When Ni3In2Bi2 (C2/m) is calculated with PBEsol, the average volume per atom is 19.0 Å³/atom. When monoclinic La<sub>2</sub>V<sub>2</sub>O<sub>9</sub> (C2/m) is calculated with PBEsol, the average volume per atom is 13.1 Å³/atom. We ran RPBE on tetragonal LaAlO<sub>3</sub> (I4/mcm) (+1% [001] uniaxial strain) and found that its average volume per atom is 11.4 Å³/atom. In experiments on unstrained LaAlO3 (Pm-3m), the volume is 11.11 Å³/atom (diffraction). When monoclinic TiIrPd<sub>2</sub>Si<sub>4</sub> (Pm) is calculated with PBEsol, the average volume per atom is 14.1 Å³/atom. We ran LDA on orthorhombic RbVCrO6 (Imma, #74) and found that its average volume per atom is 12.6 Å³/atom. We ran MACE-MPA-0 (machine-learned potential) on orthorhombic SrAl<sub>2</sub>TiO<sub>6</sub> (Imm2) and found that its average volume per atom is 10.4 Å³/atom. When trigonal TiO<sub>2</sub> (P-3m1) is calculated with PBE+D3(BJ), the average volume per atom is 11.6 Å³/atom. In experiments on TiO2 (P42/mnm), the volume is 10.40 Å³/atom (diffraction). We ran LDA on rhombohedral TiSn<sub>2</sub>Se<sub>6</sub> (R-3) ((0001)-plane biaxial strain: -1%) and found that its average volume per atom is 22.9 Å³/atom.